According to DFT (PBE), intermetallic Ta₃Sn (space group Pm-3n) has a density of 14.59 g/cm³, a cohesive energy of 6.93 eV/atom and a states at Fermi level of 1.33 per eV per atom.
According to r2SCAN+U, Cs₂CoAuF₆ (cesium cobalt gold fluoride) (space group I4/mmm) has an energy of formation of -2.23 eV per atom.
According to r2SCAN meta-GGA, LiMgRhCl6 (space group P2/m) has an energy of formation of -1.57 eV per atom.
According to r2SCAN meta-GGA, intermetallic Rh₂Al₃ (space group P-3m1) has an energy of formation of -0.88 eV per atom.
According to r2SCAN meta-GGA, BaPt4Si (space group Cmcm) has a net moment of 0.00 μB per atom.
At the r2SCAN meta-GGA level, Li₄RhH₅ (lithium rhodium hydride) (space group I4/mmm) shows a volume of 8.3 Å³ per atom. As measured, Li4RhH5 (Cmcm) has a volume of 7.78 Å³/atom (diffraction).
According to r2SCAN+rVV10, AlSiSe₃ (space group R-3) has a theoretical band gap of 2.19 eV.
According to G₀W₀@r2SCAN, before the exciton, RbLu2ScO5 (space group R3m) has a theoretical band gap by G0W0, before the exciton of 5.73 eV.